In3PS3 (space group P3m1) was studied in r2SCAN+rVV10, where its formation energy from the elements equals -0.61 eV/atom.
Within DFT-r2SCAN, KTi3NbO9 (space group Pmn21) is found to have a shear modulus of 49 GPa and a modulus of elasticity in tension of 132 GPa.
HfSiO4 (space group I41/amd) was studied in r2SCAN (on a learned potential's structures, which DFT didn't relax again where its forces were small, with any size correction from that potential's own relaxations) (remark: here with no correction for the supercell's size), where its migration energy for vacancy-mediated O diffusion along the most favorable pathway equals 1.20 eV.
WRh4Zn3 (space group P4/mmm) was studied in DFT-r2SCAN, where its net magnetization equals 0.00 μB/atom.
Within the study of a defect (r2SCAN+rVV10, against HSE06's band edges), substitutional Br on the S site in Bi4Sb2S9 (space group C2/c) is found to have an E_form (mid-gap Fermi level, growth conditions favoring the defect) of 0.02 eV.
Hf2ZrN2 (space group R-3m) was studied in DFT-r2SCAN, where its shear modulus equals 143 GPa and its modulus of elasticity in tension equals 352 GPa.
aluminum antimonate (AlSbO4) (space group Pbcn) was studied in DFT-r2SCAN, where its shear modulus equals 150 GPa and its modulus of elasticity in tension equals 371 GPa.
Ac5GaTe4 (space group I4/m) was studied in DFT-r2SCAN, where its formation energy from the elements equals -1.59 eV/atom.
Sc2Zr (space group C2/m) was studied in DFT-r2SCAN, where its surface energy for the energetically favored orientation and termination equals 1.22 J/m^2.
orthorhombic perovskite strontium stannate (space group Pnma) was studied in the study of doping limits (r2SCAN, against HSE06's band edges), where its n-type Fermi-level pinning position below the conduction band edge equals -0.93 eV and its E_F − E_V at the p-type doping limit equals 0.93 eV.
Within HSE06+D3, Mo7SeF48 (space group Im-3m) is found to have an atomic volume of 18.2 Å^3/atom.
Ca2ZnN2 (space group I4/mmm) was studied in HSEsol, where its theoretical smallest valence-to-conduction band separation at the same k-point equals 1.99 eV, its crystallographic density D_x equals 3.69 g/cm3 and its energy relative to competing phases equals -85 meV/atom. Experimentally, it has a smallest direct gap of 1.9 eV (crystalline Ca2ZnN2, powder).
Within HSEsol, Mg3Zn12GeTe16 (space group I-4m2) is found to have a net magnetization of 0.00 μB/atom.
Within DFT-r2SCAN, a (110)-oriented half-Heusler YPdSb surface (space group F-43m) is found to have a surface energy σ of 1.25 J/m^2.
a (101)-oriented Ti4Mo2Si5 surface (space group Ibam) was studied in DFT-r2SCAN, where its surface energy σ equals 2.12 J/m^2.
Within DFT-r2SCAN, a (310)-oriented Sc4ZrN5 surface (space group I4/m) is found to have a vacuum work function of 2.35 eV.
Sc2ON (space group R-3m) was studied in r2SCAN+rVV10, where its net magnetization equals 0.00 μB/atom.
Within r2SCAN+rVV10, Er2MgTe4 (space group Fd-3m) (remark: 4f moments left out) is found to have a net magnetization of 0.00 μB/atom.
A neutral vacant N site in HfZr2N4 (space group Pnma) (in the nitrogen-rich limit) was studied in DFT-r2SCAN, where its E_form equals 1.72 eV.
Within DFT-r2SCAN, Mg6CdIn (space group P-6m2) is found to have a formation energy from the elements of -0.09 eV/atom.
a (110)-oriented Li2BaSrH6 surface (space group Fm-3m) was studied in DFT-r2SCAN, where its ionization potential (IP) equals 5.25 eV.
The (100) surface of TiPtZn2 (space group Fm-3m) was studied in DFT-r2SCAN, where its vacuum work function equals 4.25 eV.
Within r2SCAN+rVV10, ordered In0.5Ga0.5Bi (space group P4/nmm) is found to have a crystallographic density D_x of 8.68 g/cm3, an energy relative to competing phases of 57 meV/atom, an E_coh of 2.66 eV/atom and a density of states at the Fermi level of 0.29 per eV per atom.
Rb2MoAs2O9 (space group P-1) was studied in r2SCAN+rVV10, where its bulk modulus B_0 equals 34 GPa.
Within DFT-HSE06, Ag2ZnSiS4 (space group Pc) is found to have a theoretical smallest valence-to-conduction band separation at the same k-point of 3.04 eV, a bandgap calculated with spin–orbit coupling (SOC) of 2.92 eV, a crystallographic density D_x of 4.29 g/cm3 and an energy relative to competing phases of -20 meV/atom. As measured, it has a band gap of 3.28 eV (monoclinic, direct), an optical gap of 3.28 eV (at an unstated temperature, by diffuse reflectance spectroscopy) and a density of 4.366 g/cm³ (monoclinic, calculated from X-ray cell).
NdNiSi2 (space group Cmcm) was studied in DFT-r2SCAN, where its atomic volume equals 17.2 Å^3/atom.
The (11-2) surface of Ca2Fe7O11 (space group C2/m) was studied in r2SCAN+U (remark: with the H2O split), where its H2O adsorption energy at a metal or metalloid cation site equals -1.65 eV and its adsorption energy difference (CO minus H2O) at a metal or metalloid cation site equals 1.12 eV.
Fe7Ga3 (space group R-3m) was studied in DFT-r2SCAN, where its atomic volume equals 12.3 Å^3/atom.
Within DFT-HSE06, Ba5Ga4Se10 (space group C2) is found to have a theoretical E_gap of 2.72 eV.
Within DFT-r2SCAN, a (010)-oriented Cu2ZnSiSe2S2 surface (space group Pc) is found to have a surface energy σ of 0.36 J/m^2.
Within r2SCAN+rVV10, a (21-30)-oriented SrRh3Zn2 surface (space group P6/mmm) is found to have a surface energy σ of 1.74 J/m^2.
Within r2SCAN+rVV10, EuNi4As2 (space group P42/mnm) is found to have a net magnetization of 0.00 μB/atom.